First-principles data

Formula & Space group & System & experiment & Functional & Remark & Result \\
\hline
HfMoN2 & P-3m1 & - & - & AM05 & - & total DOS at the Fermi energy 0.238 states/eV per atom; average Fermi velocity 3.936 10⁵ m/s \\
Pt5NiGe2Si2 & No. 8 & (001) biaxial strain, ε_∥ = -3%, ε_⊥ = 0 & - & PBE & - & total DOS at the Fermi energy 0.338 states/eV per atom \\
Mn3TeO6 (manganese orthotellurate) & No. 146 & - & - & RPBE & - & total DOS at the Fermi energy 0.048 states/eV per atom; spin polarisation near the Fermi level -68.34 %; maximum site-projected spin moment 3.966 Bohr magnetons \\
Ta2NbC3 & No. 189 & under an applied pressure of 4 GPa & - & PBE & - & total DOS at the Fermi energy 0.638 states/eV per atom \\
HfTa3C4 & Pmmm & - & - & r2SCAN & doubtful: the k-mesh, or the interpolation on it, may be too coarse & total DOS at the Fermi energy 0.321 states/eV per atom \\
La2NiZnS6 & R-3 & - & - & PBE & - & total DOS at the Fermi energy 0.408 states/eV per atom \\
α-tungsten & - & - & shear modulus 160.6 GPa (293 K), Young's modulus 415 GPa (polycrystal, annealed, 99.5 wt% W), C11 512.6 GPa (single crystal, 293 K, ultrasonic), C12 204.5 GPa (single crystal, 298 K) & revPBE & - & total DOS at the Fermi energy 0.429 states/eV per atom; average Fermi velocity 8.041 10⁵ m/s; Voigt–Reuss–Hill shear modulus 144.8 GPa; polycrystalline Young's modulus (Hill) 374.0 GPa; second-order elastic constant C11 506.9 GPa; second-order elastic constant C12 194.7 GPa \\
Cs2HgBiF6 & No. 225 & - & - & LAK & - & total DOS at the Fermi energy 0.392 states/eV per atom \\
TiWAl & No. 187 & under an applied pressure of 2.5 GPa & - & r2SCAN & - & total DOS at the Fermi energy 0.395 states/eV per atom; average Fermi velocity 5.386 10⁵ m/s \\
PdNiGe2 & No. 99 & - & - & PBE & - & total DOS at the Fermi energy 0.296 states/eV per atom; average Fermi velocity 6.583 10⁵ m/s \\
SrSc2NbO6 & No. 155 & under an applied pressure of 6 GPa & - & r2SCAN+SOC & - & total DOS at the Fermi energy 0.599 states/eV per atom \\
SrRuO3 (SRO) & No. 74 & under an applied pressure of 5 GPa & SrRuO3 (Pnma) at ambient pressure: ordered moment 1.4 μB (for Ru, neutron powder diffraction) & r2SCAN+rVV10 & - & total DOS at the Fermi energy 0.255 states/eV per atom; spin polarisation near the Fermi level -99.89 %; maximum site-projected spin moment 1.434 Bohr magnetons \\